Computed values

| crystal | symmetry | case | functional | remark | mean atomic volume [Å3/atom] | experiment |
|---|---|---|---|---|---|---|
| CdHg5S2Te4 | #156 | - | r2SCAN meta-GGA | - | 32.2 | - |
| CaPbTeO6 | #149 | - | r2SCAN meta-GGA | - | 14.1 | - |
| HfW3C2N2 | #12 | - | r2SCAN meta-GGA | - | 10.8 | - |
| InF3 | R-3c | - | PET-MAD-S 1.6 (machine-learned potential) | - | 14.5 | volume 15.19 Å³/atom (diffraction) |
| NbTa4Mo | C2/m | - | DFT (PBEsol) | - | 17.2 | - |
| BaCuO2 (barium copper oxide) | #65 | uniaxial strain ∥ [010]: +0.8% | HSE06 hybrid DFT | - | 15.3 | - |
| Mn2SnPb3 | Fmm2 | +1.2% biaxial strain in the (001) plane | PET-OMat-S (machine-learned potential) | - | 23.5 | - |
| intermetallic BaCa2Pb | #63 | - | DFT (PBEsol) | - | 39.0 | - |
| PbSe (lead selenide) | #139 | - | DFT-LDA | - | 28.0 | PbSe (Fm-3m): volume 28.71 Å³/atom (diffraction) |
| Pb2CoTeO6 | #148 | uniaxial strain ∥ [0001]: +3.6% | r2SCAN meta-GGA | - | 13.0 | unstrained Pb2CoTeO6 (Fm-3m): volume 12.82 Å³/atom (diffraction) |
| Cd2Hg2Te3S | #1 | uniaxial strain ∥ [001]: -2% | HSE06 hybrid DFT | - | 32.6 | - |
| intermetallic Gd3Ni2Au | #62 | - | PBE+U | - | 22.2 | - |
| MgSn2Se3 (magnesium tin selenide) | #12 | Imm2 atomic arrangement | r2SCAN meta-GGA | - | 25.3 | - |
| intermetallic Fe5Al3 | #65 | uniaxial strain ∥ [001]: +0.75% | r2SCAN meta-GGA | doubtful: it relaxed to a cell whose proportions differ from the given one's by over 8% | 12.6 | - |
| cubic perovskite KNbO3 | - | uniaxial strain ∥ [001]: -1% | DFT (PBEsol) | - | 12.5 | unstrained KNbO3 (P4mm): volume 12.98 Å³/atom (diffraction) |
| C2H6N4Se2 | #14 | +0.5% biaxial strain parallel to (001) | r2SCAN+D3(BJ) | - | 11.3 | - |